Cd2Zn3Te2O3 (P1)
functional: HSE06
calculated smallest direct gap: 1.141 eV

Sr2PdAl (R3m)
functional: N12
volume: 32.8 Å³/atom

tetragonal ordered Mg0.5Hg0.5GeP2 (I-4, #82), uniaxially strained by -2.4% along [001]
functional: PBEsol+D3
calculated smallest direct gap: 1.070 eV

monoclinic Ti3RhCo4Ir4 (P2/m, #10)
functional: r2SCAN
density of states within about 0.4 eV of the Fermi level: 0.706 states/eV per atom
spin polarisation near the Fermi level: -34.07 %
largest spin moment on one atom: 1.841 μB

monoclinic C28H16N2 (C2/c, #15)
functional: rVV10
remark: doubtful: the cell isn't fully relaxed
hole mass (harmonic mean over directions): 4.033 m_e

orthorhombic YNi2B2 (Fddd, #70)
functional: LDA
volume: 11.7 Å³/atom

tetragonal MoCo4Al5 (P4/mmm, #123), -3% (100) biaxial strain, out-of-plane dimension fixed
functional: PBEsol
density of states within about 0.2 eV of the Fermi level: 0.573 states/eV per atom
energy relative to the unstrained cell: 30.44 meV/atom
mean in-plane stress, positive in tension: -14.51 GPa

monoclinic CoPdAu2Sn4 (C2/m, #12), -1.6% biaxial strain parallel to (100)
functional: r2SCAN
density of states within about 0.2 eV of the Fermi level: 0.494 states/eV per atom
energy relative to the unstrained cell: 6.075 meV/atom
mean in-plane stress, positive in tension: -2.916 GPa

orthorhombic Pb2CdSnTe4 (Cccm, #66)
functional: PET-OMat-S (machine-learned potential)
volume: 33.1 Å³/atom

cubic Ti3Si (Fm-3m, #225)
functional: LDA
mean Fermi velocity: 1.898 10⁵ m/s

triclinic ordered Cd0.8Mg0.2Se0.1S0.1Te0.8 (P1, #1)
functional: r2SCAN
calculated smallest direct gap: 1.323 eV

cubic pyrochlore Ca2Ta2O7, -2% biaxial strain parallel to (001)
functional: PET-OMAD-S (machine-learned potential)
volume: 12.5 Å³/atom
measured: unstrained Ca2Ta2O7 (Fd-3m): volume = 12.67 Å³/atom (diffraction)

hexagonal LaAuAl (P-6m2, #187)
functional: rSCAN
volume: 24.2 Å³/atom

K2AgAuCl5F (Fmm2)
functional: ωB97X
calculated band gap: 6.06 eV

tetragonal V5WFe4 (P4/mmm, #123)
functional: rVV10
remark: doubtful
magnetic moment: 0.27 μB/atom

monoclinic CuZnScSe3 (Cm, #8)
functional: r2SCAN
remark: doubtful
hole mass (harmonic mean over directions): 0.674 m_e